Compound	Symmetry	Case	Theory	Result	experimental value
Mo1 S4 Ti1	P-6m2	point defect As(S) (next to 3 Mo), substitution level 1/16	TPSS	mean density of states in a window of roughly ±0.4 eV centred on E_F 0.408 states/eV per atom	-
ordered Hf0.5Zr0.5O2	Pc	point defect S(O) (site 4 of 4), substitution level 1/16	DFT (PBEsol)	a-axis length 5.143 angstrom; cell parameter along the b axis 5.305 angstrom; unit cell dimension c 5.181 angstrom; average nearest-neighbor distance at the 3-coordinate dopant site 2.449 angstrom; relative change in volume per atom 1.489 %	-
Ga1 O3 Sc1	R3c	point defect N(O), 16.7% N-doped	DFT (PBE)	a-axis length 5.253 angstrom; unit cell dimension c 14.14 angstrom; average nearest-neighbor distance at the 4-coordinate dopant site 2.156 angstrom; relative change in volume per atom 2.963 %	-
NbSnS4	P2/m	sheet, 1 layer	PBE+D3(BJ)	cleaving energy 0.42 J/m2	-
L12 TiZn3	Pm-3m	-	DFT (PBEsol)	mean density of states in a window of roughly ±0.4 eV centred on E_F 0.694 states/eV per atom	-
hcp Y	P63/mmc	(11-20) surface, 9.0 Å film	DFT (PBEsol)	work function 3.04 eV	Y (hcp, P63/mmc): work function 3.1 eV (polycrystal)
Cd1 Hg1 S1 Te1	P3m1	-	DFT (PBE)	V/N 31.3 Å³ per atom	-
NbWCN	Pmm2	Bi substituting for W, 25% Bi	rev-vdW-DF2	mean density of states in a window of roughly ±0.4 eV centred on E_F 0.267 states/eV per atom	-
Ga4PSb3	Amm2	-	PET-OMAD-S (machine-learned potential)	V/N 26.2 Å³ per atom	-
MoAs	P63/mmc	-	DFT (PBE)	mean density of states in a window of roughly ±0.4 eV centred on E_F 0.482 states/eV per atom	-
Al8AsP3Sb4	I-4m2	-	r2SCAN+D3(BJ)	V/N 24.7 Å³ per atom	-
beta-GaS	-	atomically thin sheet, 2 layers thick	PBE+D3(BJ)	calculated band-gap energy 2.09 eV	GaS (hexagonal layered, P63/mmc): optical gap 3.02 eV (few layers, film, 2 layers, UV-visible absorption spectroscopy)